DFT results

MS2 gives GeSi<sub>2</sub>O<sub>6</sub> (C2) a calculated minimum direct energy gap of 5.147 eV.
HSE06 predicts that AuCuI<sub>2</sub> (R3m) has a calculated VBM–CBM gap of 1.51 eV.
PBEsol predicts that SnSi3C4 (P-43m) (+1.6% uniaxial strain along [111], other dimensions held) has a CBM effective mass of 0.49 m₀.
PBEsol gives GaAl<sub>2</sub>B<sub>2</sub>As<sub>5</sub> (Imm2) (under uniaxial strain of -1% in the [100] direction) a lowest optical phonon frequency at Γ (imaginary shown as negative) of 62.93 cm^-1.
PBE predicts that a nanosheet of BaSn<sub>3</sub>O<sub>4</sub> (remark: doubtful) has an electron affinity (EA) of 1.21 eV.
r2SCAN predicts that Ti<sub>2</sub>NbTa<sub>2</sub>C<sub>5</sub> (R3m) (under uniaxial strain of -2.25% in the [0001] direction) has an average transverse strain of 0.528 %.
LDA gives TmAgGe (P-62m) (-3% biaxial strain in the (0001) plane) a DOS within ~0.2 eV of E<sub>F</sub> of 3.859 states/eV per atom, a spin polarisation near the Fermi level of -88.37 %, a largest local magnetic moment (spin contribution) of 1.367 Bohr magnetons, an E(ε) − E(0) of 15.39 meV per atom and an average in-plane normal stress (+ tensile, − compressive) of -4.638 GPa. Experimentally, TmAgGe (P-62m) has an ordered moment of 6.3 μB (for Tm, give or take 0.1, at 2 K, by neutron diffraction, on a single crystal).
PBE gives CdSb (cadmium antimonide) (F-43m) a V/N of 35.0 Å3/atom. As measured, CdSb (Pbca) has a volume of 28.46 Å³/atom (diffraction).